According to DFT-r2SCAN, Pt4CuAg3Bi8 (P-3m1) has an average volume per atom of 24.0 Å^3/atom.
At the DFT-PBEsol level, Ta2W6NbMo (Amm2) shows an average volume per atom of 16.1 Å^3/atom.
According to DFT-r2SCAN, Al12ScZr3Hf4 (P1) has an average volume per atom of 18.3 Å^3/atom.
At the DFT-PBEsol level, PdNi5Se8 (F-43m) shows an average volume per atom of 17.6 Å^3/atom.
According to DFT-r2SCAN, La6As2SbBi3 (C2/m) has an average volume per atom of 34.1 Å^3/atom.
According to DFT-r2SCAN, zinc-blende BeO has an average volume per atom of 6.8 Å^3/atom. As measured, BeO (P63mc) has a volume of 6.90 Å³/atom (diffraction).
According to DFT-PBEsol, LaCu2Zn4 (I4/mmm) has an average volume per atom of 15.7 Å^3/atom.
According to DFT-r2SCAN, ZnBa2NAs (P21/m) has an average volume per atom of 26.2 Å^3/atom.
At the DFT-HSE06 level, Mg4As7P (P1) shows an average volume per atom of 26.4 Å^3/atom.
At the EAM (force field) level, WCo3Al2 (P4/mmm) (remark: doubtful: it relaxed to a cell whose proportions differ from the given one's by over 8%) shows an average volume per atom of 13.9 Å^3/atom.
At the optPBE-vdW level, CrLaCl5F (I4mm) shows an average volume per atom of 30.6 Å^3/atom.
At the r2SCAN+D3(BJ)-ATM level, RhPd5 (Cmmm) shows an average volume per atom of 14.6 Å^3/atom.
According to DFT-r2SCAN, mitrofanovite Pt3Te4 (R-3m) has an average volume per atom of 24.5 Å^3/atom. Measurements on Pt3Te4 (R-3m) find a volume of 23.21 Å³/atom (diffraction).
At the DFT-r2SCAN level, SnGa6 (P4/nbm) shows an average volume per atom of 19.6 Å^3/atom.
According to DFT-PBEsol, Co8Mn4SiGe3 (Pm-3m) has an average volume per atom of 11.2 Å^3/atom.
At the DFT-r2SCAN level, Sc3La3As2S (Cm) shows an average volume per atom of 25.9 Å^3/atom.
At the DFT-PBEsol level, Mo3Ta2Ti (P4/mmm) shows an average volume per atom of 16.0 Å^3/atom.
At the r2SCAN+rVV10 level, AlTi2 (P63/mmc) shows an average volume per atom of 16.4 Å^3/atom.
At the GFN1-xTB (tight binding) level, Pb8SeSTe6 (P-1) shows an average volume per atom of 28.5 Å^3/atom.
At the SevenNet-0+D3(BJ) (machine-learned potential) level, Cd2BaCs2Se4 (C2/m) shows an average volume per atom of 34.5 Å^3/atom.
According to PET-OMat-S (machine-learned potential), Ni3Cu (Imm2) has an average volume per atom of 11.0 Å^3/atom.
At the DFT-r2SCAN level, SnFrTe3 (P-1) shows an average volume per atom of 45.8 Å^3/atom.
At the DFT-PBEsol level, FeCoPt5Ni3 (Cm) shows an average volume per atom of 13.0 Å^3/atom.
According to DFT-PBEsol, Au3Pd2Ca2 (C2/m) has an average volume per atom of 19.7 Å^3/atom.
At the DFT-PBEsol level, BaCaCdPBi (Cmc21) shows an average volume per atom of 29.6 Å^3/atom.
According to rVV10, Zr3TiS8 (R-3m) has an average volume per atom of 22.8 Å^3/atom.
At the DFT-HSE06 level, Sr6AsPSb2 (Pmm2) shows an average volume per atom of 35.0 Å^3/atom.
According to DFT-r2SCAN, SnHgNa2Se4 (I-42m) has an average volume per atom of 25.8 Å^3/atom.
At the PET-MAD-S 1.6 (machine-learned potential) level, In4Rb4PoTe3 (Cm) shows an average volume per atom of 39.9 Å^3/atom.
According to PET-MAD-S 1.6 (machine-learned potential), BiCuBa (P-6m2) has an average volume per atom of 30.8 Å^3/atom. When BiCuBa (P63/mmc) is measured, the volume is 30.43 Å³/atom (diffraction).
According to DFT-PBEsol, Zn3MgTe4 (P3m1) has an average volume per atom of 29.2 Å^3/atom.
At the DFT-r2SCAN level, Hf4O5 (I4/m) shows an average volume per atom of 11.8 Å^3/atom.